ZrGeO₄ [Cmmm], -2.25% uniaxial strain along [100]
functional: rigid-ion Morse (force field)
strain energy per atom: 6.524 meV/atom
axial stress under uniaxial loading (tensile positive): -8.460 GPa

Bi₂Sb₄O₈Se [P1̄]
functional: GGA-PBEsol
bulk elastic modulus: 22 GPa

HgZn2CdSSe3 [Cm]
functional: TASK
electron effective mass: 0.15 m0

MgCu2SiTe3Se [Cm]
functional: GGA-PBEsol
electron effective mass: 0.10 m0

Ba2Cu2Cd2S5 [C2/m], -1% uniaxial strain along [001]
functional: DFT-LDA
calculated minimum direct energy gap: 1.141 eV
lab value: unstrained Ba2Cu2Cd2S5 (C2/m): band gap = 2.21 eV (UV-vis diffuse reflectance)

Cs₂La₂SSe₃ [P3m1]
functional: r2SCAN meta-GGA
electron effective mass: 0.63 m0

Co₂N [Pnnm], +1.8% shear strain between [001] and [100]
functional: HSE06 hybrid DFT
N(E) within ~0.2 eV of EF: 0.413 states/eV per atom
strain energy per atom: 1.141 meV/atom
shear stress: 2.340 GPa

ilmenite-type ZnSnO₃ [R3̄]
functional: G0W0+BSE
n at 589 nm including e–h interaction: 2.037

Ta2Co [I4/mcm], -2% biaxial strain in the (110) plane
functional: PET-OMAD-S (machine-learned potential)
remark: without LO-TO splitting
maximum zone-center phonon frequency (no LO-TO splitting): 316 1/cm

NbVP [P6̄2m]
functional: HISS
N(E) within ~0.2 eV of EF: 0.345 states/eV per atom

PbSiO₄ [Cmmm]
functional: N12
average volume per atom: 11 Å^3/atom

YPd₂Al [P6₃/mmc], at 9 GPa
functional: CHGNet 0.3.0 (machine-learned potential)
average volume per atom: 18 Å^3/atom

LaY₂Sn [P4mm]
functional: MS-PBEl
remark: doubtful: it includes the strain energy of another functional's geometry
ΔEf: -0.4 eV atom⁻¹

Cd₅OSe₄ [I4̄m2], on the lattice of Cd5OS4
functional: GGA-PBEsol
remark: without LO-TO splitting
maximum zone-center phonon frequency (no LO-TO splitting): 446 1/cm

Cu2Ga2TeS3 [C2]
functional: GGA-PBEsol
ΔEf: -0.5 eV atom⁻¹

scheelite-type HfSiO₄, -2.4% biaxial strain in the (110) plane
functional: HSE06 hybrid DFT
calculated minimum direct energy gap: 6.849 eV

Pd₂GaSi [P4/mmm]
functional: GGA-PBEsol
ρ × λ (directional average): 10.12 10⁻¹⁶ Ω m²
ρ0λ within the basal plane: 9.436 10⁻¹⁶ Ω m²
c-axis resistivity–mean free path product: 11.83 10⁻¹⁶ Ω m²
polycrystalline Poisson's ratio ν (Hill average): 0.406
vL (polycrystal): 4.752 km s⁻¹
vt (polycrystal): 1.890 km s⁻¹

Sc₂Se₃ [P3̄m1]
functional: HSE06+D3(BJ)
calculated minimum direct energy gap: 2.798 eV
hole effective mass (harmonic mean over directions): 0.653 m0
lab value: Sc2Se3 (Fddd): band gap = 2.13 eV

CaLa₂SnO₆ [R3]
functional: GGA-PBEsol
minimum optical phonon frequency ω_min at the Γ point (imaginary modes negative): 102.3 1/cm
orientationally averaged electronic relative permittivity εr,∞: 4.500
static refractive index n(0) averaged over directions: 2.121
birefringence (ne − no): -0.071

Ba2PtSe [R-3m]
functional: PET-MAD-S 1.6+D3(BJ) (machine-learned potential)
minimum optical phonon frequency ω_min at the Γ point (imaginary modes negative): 64.91 1/cm

CdHfO₃ [R3̄]
functional: r²SCAN+D3(BJ)
orientationally averaged electronic relative permittivity εr,∞: 4.290
static refractive index n(0) averaged over directions: 2.071
birefringence (ne − no): -0.082

ZnCd₃As₄O₁₄ [C2]
functional: MACE-MPA-0 (machine-learned potential)
average volume per atom: 14 Å^3/atom

Zr₃SSe₅ [P3m1], -1% biaxial strain in the (0001) plane
functional: PET-OMat-S+D3(BJ) (machine-learned potential)
minimum optical phonon frequency ω_min at the Γ point (imaginary modes negative): 27.13 1/cm

Mg2Si [Fm-3m], +2.4% uniaxial strain along [001]
functional: r2SCAN meta-GGA
average volume per atom: 22 Å^3/atom
lab value: unstrained Mg2Si (Fm-3m): volume = 21.22 Å³/atom (diffraction)